Simulation summary

## Au₂S in Pn3̄m, no. 224, pressurized to 1 GPa
PBE+D4 results
electron effective mass m*: 0.19 m0

## rock-salt SrS in Fm3̄m, no. 225
DFT-PBEsol results
electron effective mass m*: 0.40 m0

## zinc-blende CdSe in F4̄3m, no. 216, under biaxial strain of +0.8% in the (111) plane
DFT (LDA) results
electron effective mass m*: 0.05 m0
expt.: CdSe (F-43m): electron mass 0.119 m_e (film, doped, 10.5 nm, 4.2 K, cyclotron resonance)

## δ-HAlO₂ in Pmn2₁, no. 31, ε_biax = +3% in the (001) plane, all other strains zero
PBE+D3(BJ) results
electron effective mass m*: 0.37 m0

## RbLuS₂ in R3̄m, no. 166
DFT-PBEsol results
electron effective mass m*: 0.48 m0

## SrMoS₄ in I4₁/a, no. 88
DFT (r2SCAN) results
electron effective mass m*: 0.91 m0

## rock-salt LiCl in Fm3̄m, no. 225, under biaxial strain of +2.4% in the (001) plane
DFT-PBE results
electron effective mass m*: 0.47 m0

## elpasolite Cs₂AgSbCl₆, under biaxial strain of +1.2% in the (111) plane
DFT (r2SCAN) results
electron effective mass m*: 0.36 m0